Computed values

## USi3 [Pm-3m, cubic]
vdW-DF-cx results
cell volume per atom: 16.1 Å³/atom
experimental value: volume = 16.44 Å³/atom (diffraction)

## PdCrO2 [R-3m]
optB88-vdW results
isotropic modulus of rigidity: 64.3 GPa
isotropic modulus of elasticity E: 172 GPa
orientation-averaged Poisson's ratio: 0.336
single-crystal elastic constant C11: 224 GPa
single-crystal elastic constant C12: 99.3 GPa
single-crystal elastic constant C13: 138 GPa

## Ta [Im-3m, cubic]
HSEsol results
isotropic modulus of rigidity: 73.4 GPa
isotropic modulus of elasticity E: 198 GPa
orientation-averaged Poisson's ratio: 0.347
single-crystal elastic constant C11: 294 GPa
single-crystal elastic constant C12: 175 GPa
single-crystal elastic constant C13: 175 GPa
experimental value: shear modulus = 70 GPa, Young's modulus = 186 GPa (bulk), Poisson's ratio = 0.342 (bcc, 298 K), C11 = 260.9 GPa (single crystal, 298 K), C12 = 160.9 GPa (single crystal, 298 K, ultrasonic pulse superposition)

## CsOH [Cmc21, orthorhombic], on the r2SCAN structure
diffusion Monte Carlo results
cohesive energy: 3.37 eV atom⁻¹

## LiSrAl3N4 [P-1, triclinic]
RPBE results
heat of formation: -0.99 eV atom⁻¹

## WOF4 [P-1, triclinic]
r2SCAN+rVV10 results
cohesive energy: 5.25 eV atom⁻¹

## cubic CsSnCl3 [Pm-3m]
PBE0 results
heat of formation: -1.51 eV atom⁻¹

## Sn2Ta2O7 [Fd-3m, cubic]
B3LYP results
cell length a: 10.723 angstrom
experimental value: a = 10.57 Å (sukulaite)

## ZrGeO4 [I41/a]
revTPSS results
cell volume per atom: 10.6 Å³/atom
experimental value: volume = 10.41 Å³/atom (diffraction)

## Ca10Ge16B6O51 [Pba2, orthorhombic], on the r2SCAN structure
r2SCANh results
computed Eg^dir: 4.77 eV

## Li2SO4·H2O [P21, monoclinic]
vdW-DF-cx results
cell length a: 5.519 angstrom
cell length b: 4.847 angstrom
c: 8.216 angstrom
unit cell parameter beta: 106.94 deg
experimental value: a = 5.448, b = 4.834, c = 8.141 Å (single crystal, 90 K, single-crystal X-ray diffraction, on the paper's own axes)

## trirutile NiTa2O6
HSE results
remark: in its own antiferromagnetic order
magnetization M: 0.00 μ_B/atom

## Pt [Fm-3m]
revPBE+D3 results
cell volume per atom: 14.9 Å³/atom
experimental value: volume = 15.08 Å³/atom (diffraction)

## Zr2SnC MAX phase
rVV10 results
isotropic modulus of rigidity: 78.5 GPa
isotropic modulus of elasticity E: 195 GPa
orientation-averaged Poisson's ratio: 0.242
single-crystal elastic constant C11: 218 GPa
single-crystal elastic constant C12: 63.1 GPa
single-crystal elastic constant C13: 86.8 GPa
experimental value: Young's modulus = 178 GPa

## cubic TiBr4
PET-MAD (a learned potential that was trained on r2SCAN), at its own relaxed structure and not DFT's results
cell volume per atom: 37.5 Å³/atom
experimental value: volume = 35.67 Å³/atom (diffraction)

## gamma′-Fe4N
LDA results
heat of formation: -0.09 eV atom⁻¹
experimental value: formation enthalpy = -2.55 kcal/mol (298 K)